Calculated properties

compound & space group & case & method & result & observed \\
\hline
cubic perovskite EuTiO₃ & - & - & rVV10 & bulk modulus B 179 GPa & bulk modulus = 180.9 GPa (cubic perovskite, powder, 300 K, high-pressure x-ray diffraction) \\
Co₂FeGa & Fm-3m, No. 225 & - & r2SCAN & volume per atom 11.4 A^3/atom & volume = 11.80 Å³/atom (diffraction) \\
garnet-type Co₃Al₂Si₃O₁₂ & - & - & optB86b-vdW & lattice parameter along the a axis 11.478 Å & a = 11.459 Å (diffraction) \\
pyrite-type SiAs₂ & - & - & BLYP & lattice parameter along the a axis 6.280 Å & a = 6.023 Å (diffraction) \\
R-phase BiFeO₃ & - & - & BLYP & spin contribution to the Fe magnetic moment 3.47 μB & ordered moment = 3.7 μB (perovskite, for Fe, neutron diffraction) \\
monoclinic CuO & C2/c & - & BLYP & net magnetic moment μ 0.00 Bohr magnetons per atom & - \\
Co₂Si & Pnma, No. 62 & - & LAK & volume per atom 11.1 A^3/atom & volume = 10.89 Å³/atom (diffraction) \\
W18O49 & P2/m & - & PBE & volume per atom 13.5 A^3/atom & volume = 13.16 Å³/atom (diffraction) \\
hexagonal Sc₃In & P6₃/mmc, No. 194 & - & PBE & spin contribution to the Sc magnetic moment 0.34 μB & ordered moment = 0.045 μB (for Sc, zero-field magnetization extrapolated to T = 0) \\
YCd₄O(BO₃)₃ & Cm, No. 8 & - & r2SCAN & energy of cohesion 5.30 eV per atom & - \\
PtSe₂ & P-3m1, No. 164 & - & r2SCAN & lattice parameter along the a axis 3.717 Å; unit cell dimension c 5.831 Å & a = 3.732, c = 5.072 Å (CdI2 type) \\
K₂CuGa₃Se₆ & C2/c, No. 15 & - & r2SCAN0 & lattice parameter along the a axis 11.020 Å; lattice parameter b 11.056 Å; unit cell dimension c 20.769 Å; lattice parameter β 97.69 deg & - \\
MgAl₂O₄ spinel & Fd-3m, No. 227 & - & r2SCAN+D3 & bulk modulus B 204 GPa & bulk modulus = 196.9 GPa (spinel) \\
NaYTe₄O₁₀ & P4₂/nbc, No. 133 & - & HSE06+D3 & calculated direct gap E_g^dir 4.58 eV & - \\
GdAl₂ & Fd-3m, No. 227 & - & PBE0 & elastic stiffness constant C33 183 GPa; elastic stiffness constant C44 63.3 GPa; elastic stiffness constant C66 63.3 GPa & C44 = 64.61 GPa (4 K, measured elastic constants) \\
Ruddlesden-Popper Ba₂ZrS₄ & - & - & B3LYP & lattice parameter along the a axis 5.039 Å; unit cell dimension c 15.977 Å & a = 4.854, c = 15.911 Å (single crystal, 100 K, single-crystal X-ray diffraction) \\
C14 ScFe2 & P63/mmc & - & HSEsol & net magnetic moment μ 1.34 Bohr magnetons per atom & net moment = 0.967 μB/atom (at 4.2 K, by magnetometry) \\
Eu₂O₂(SO₄) & C2/c, No. 15 & - & BLYP & lattice parameter along the a axis 14.032 Å; lattice parameter b 4.294 Å; unit cell dimension c 8.360 Å; lattice parameter β 107.78 deg & - \\
wurtzite MgTe & P6₃mc, No. 186 & after r2SCAN+rVV10 structural relaxation & diffusion Monte Carlo & energy of cohesion 3.10 eV per atom & MgTe (phase not stated): cohesive energy = 2.86 eV per atom (heats of formation) \\
cubic perovskite CaZrO₃ & - & - & r2SCAN & lattice parameter along the a axis 4.112 Å & a = 4.02 Å (diffraction) \\
AlB2-type TaB₂ & P6/mmm, No. 191 & - & optB86b-vdW & lattice parameter along the a axis 3.094 Å; unit cell dimension c 3.318 Å & a = 3.098, c = 3.241 Å (AlB2 type) \\
LiCaAlF6 & P-31c & - & HSE06 & volume per atom 11.7 A^3/atom & volume = 11.63 Å³/atom (diffraction) \\
cerussite (PbCO₃) & Pnma, No. 62 & - & HSEsol & volume per atom 13.2 A^3/atom & volume = 13.50 Å³/atom (diffraction) \\
ZnCr2Se4 & Fd-3m & - & MS2 & lattice parameter along the a axis 10.492 Å & a = 10.494 Å (spinel) \\